Calculated properties

crystal, symmetry, case, theory, remark, result, experiment
Sc₃Pd₂Zn₃Si, P6̄2m, -, PET-OMAD-S (machine-learned potential), -, formation energy -0.66 eV per atom, -
Y2TiIn2, Immm, -, DFT-LDA, -, magnetic moment 0.17 μB per atom, -
Ba₂ZrTiS₆, Fm3̄m, -, DFT-LDA, -, formation energy -1.90 eV per atom, -
CdZn₃Te₄, R3m, -, r²SCAN, -, volume 30.2 Å³ per atom, -
LaCu₂Ni₃, P6/mmm, -, GGA-PBEsol, -, density 8.640 g/cm³; mean distance to the nearest neighbour 2.509 Å; lattice constant a 5.008 Å; lattice constant c 3.911 Å; mean distance from the Ni site to its 8 nearest neighbours 2.468 Å, -
ScCo₃B₂, P6/mmm, -, AM05, -, density of states within about 0.4 eV of the Fermi level 0.620 states/eV per atom, -
V2Ag5Au3, Amm2, -, BEEF-vdW, "doubtful: the cells may be in different spin or electronic states, so their differences needn't come from the stated change", density of states within about 0.4 eV of the Fermi level 0.684 states/eV per atom, -
LiY₂O₃H, Immm, -, MACE-MPA-0 (machine-learned potential), -, formation energy -2.66 eV per atom, -
PdTe2, P-3m1, +1% uniaxial strain along [11-20], HSE, without LO-TO splitting, highest zone-center phonon 187 cm⁻¹, -
defect zinc-blende Si₃P₄, -, -, r²SCAN, -, lattice constant a 5.076 Å; density 2.643 g/cm³; mean distance to the nearest neighbour 2.271 Å, "Si3P4 (P-43m): a = 5.04 Å (nanostructure, powder X-ray diffraction)"
Ca₂MgS₃, P3̄m1, -, HSE06+BSE, -, refractive index at 589 nm with excitons 2.415, -
Ba₂SrW₂O₉, R3̄m, -, SOGGA11, doubtful: it includes the strain energy of another functional's geometry, energy of mixing from Ba3W2O9 and Sr3W2O9 in the R-3m structure -11.97 meV/atom, -
LuInO₃, Imma, -, DD-PBE0, -, calculated smallest direct gap 3.839 eV, -
NiCu4Al5, P4/mmm, -, DFT-LDA, -, density of states within about 0.2 eV of the Fermi level 0.229 states/eV per atom, -
MgZn₂O₃, P3̄m1, -, GGA-PBEsol, -, lowest optical phonon at the zone centre (negative if imaginary) 119.7 cm⁻¹; mean lattice thermal conductivity at 300 K 7.595 W/(m K); lattice thermal conductivity across the c axis at 300 K 8.211 W/(m K); lattice thermal conductivity along the c axis at 300 K 6.363 W/(m K); mean lattice thermal conductivity at 300 K with a single isotope of each element 7.718 W/(m K), -
CaF2-type CoSi₂, -, -1% uniaxial strain along [111], DFT-LDA, -, "density of states within about 0.2 eV of the Fermi level 0.334 states/eV per atom; mean Fermi velocity 7.565 10⁵ m/s; energy relative to the unstrained cell 1.080 meV/atom; uniaxial stress, positive in tension -2.744 GPa", -